Ti3Au [P4/mmm] was studied in LDA (remark: doubtful: it includes the strain energy of another functional's geometry), where its formation energy equals -0.26 eV per atom. Ni3Ag2AuIn6 [R-3] was studied in PBEsol, where its formation energy equals -0.08 eV per atom. Within RPA@r2SCAN, GaAl3P3N [Pmm2] is found to have a formation energy of -0.75 eV per atom. Within PET-OMAD-S (machine-learned potential), LaZnGa [P4/nmm] is found to have a formation energy of -0.48 eV per atom. Y2PtNi [P4/mmm] was studied in r2SCAN+rVV10, where its formation energy equals -0.80 eV per atom. PbCdSn2Se4 [Pmmm] was studied in SevenNet-0 (machine-learned potential), where its formation energy equals -0.49 eV per atom. Within PBEsol, K2PbSnAs2 [P3m1] is found to have a formation energy of -0.35 eV per atom. Within PET-MAD-S 1.6 (machine-learned potential), Sr2PtPd3 [R-3m] is found to have a formation energy of -0.75 eV per atom. LaY2TiO [P4/mmm] was studied in r2SCAN, where its formation energy equals -1.11 eV per atom. BaCu2SiSe2Te2 [C2] was studied in HSE06, where its formation energy equals -0.77 eV per atom. Within rVV10, BiCu2Sn4 [R-3m] (remark: doubtful: it includes the strain energy of another functional's geometry) is found to have a formation energy of 0.08 eV per atom. Within RPA@r2SCAN, TiPdB [P-3m1] is found to have a formation energy of -0.73 eV per atom. MgHfCu4 [F-43m] was studied in RPA@r2SCAN, where its formation energy equals -0.11 eV per atom. TiZr2S3Se3 [P3m1] was studied in rVV10, where its formation energy equals -1.41 eV per atom. Within HSE06, SrAgIn2Ge [I4mm] is found to have a formation energy of -0.38 eV per atom. Within HSE06, TiNbRu [I4mm] is found to have a formation energy of -0.58 eV per atom. Within r2SCAN, Mg2AuN [R3m] is found to have a formation energy of -0.70 eV per atom. Rh2Ni2AsP [P4mm] was studied in PET-OMat-S (machine-learned potential), where its formation energy equals -0.52 eV per atom. Within r2SCAN, Ga5Al2As4Sb3 [R3m] is found to have a formation energy of -0.35 eV per atom. Ca2Ni [I4/mcm] was studied in BEEF-vdW, where its formation energy equals -0.08 eV per atom. Within r2SCAN+SOC, CaScSb [P4/nmm] is found to have a formation energy of -0.96 eV per atom. HfTi3S3Se5 [P3m1] was studied in LDA (remark: doubtful: it includes the strain energy of another functional's geometry), where its formation energy equals -1.35 eV per atom. Within r2SCAN, LiYAuGa [F-43m] is found to have a formation energy of -0.61 eV per atom. Within optB88-vdW, Al2Y [I4/mmm] is found to have a formation energy of -0.31 eV per atom. When Al2Y (Fd-3m) is measured, the formation enthalpy is -160 kJ/mol (give or take 0.026, at 298 K, by high-temperature Calvet calorimetry).